formula & space group & experiment & theory & ΔH_f [eV/atom] \\
\hline
hexagonal YAlO3 & P63/mmc & YAlO3 (perovskite, Pnma): formation enthalpy -1813.4 kJ/mol (298 K) & BEEF-vdW & -3.28 \\
Y2Mo4O15 & P21/c, #14 & - & DFT-PBEsol & -2.46 \\
indium phosphide & - & formation enthalpy -75 kJ/mol (298 K, thermochemical tables) & HSEsol & -0.32 \\
CsCl-type TmAu & - & - & rVV10 & -0.90 \\
CdCl2-type nickel iodide & R-3m, #166 & formation enthalpy -86 kJ/mol (298 K) & RPBE & -0.12 \\
Ce15B8N25 & R-3c, #167 & - & HSEsol & -1.54 \\
cesium chromate & Pnma, #62 & formation enthalpy -341.57 kcal/mol (298 K) & optB86b-vdW & -2.22 \\
ScCl3 & R-3 & formation enthalpy -944.8 kJ/mol, or -2.448 eV/atom (single crystal, 298 K) & HSE06+D3 & -2.42 \\
B2 TiOs & - & - & HSE06, corrected for spin-orbit coupling & -0.90 \\
Ca3Fe2Si3O12 & Ia-3d & formation enthalpy -5758.9 kJ/mol (andradite, 298 K) & DFT-r2SCAN & -2.88 \\
TmPt2 & Fd-3m, #227 & - & BEEF-vdW, with its ensemble's spread & -1.07 \\
Eu2O2(SO4) & C2/c & - & optB88-vdW & -2.56 \\
CeRh3 & Pm-3m & - & MACE-MPA-0 (a learned potential that was trained on PBE), at its own relaxed structure and not DFT's & -0.64 \\
CeIr2 & Fd-3m & - & DFT-PBE & -0.77 \\
AlB2-type MnB2 & P6/mmm & formation enthalpy -94.14 kJ/mol (298 K) & PET-OMat (a learned potential that was trained on PBE), at its own relaxed structure and not DFT's & -0.26 \\
monoclinic lithium zirconate & - & formation enthalpy -1760.2 kJ/mol (298.15 K) & rev-vdW-DF2 & -2.90 \\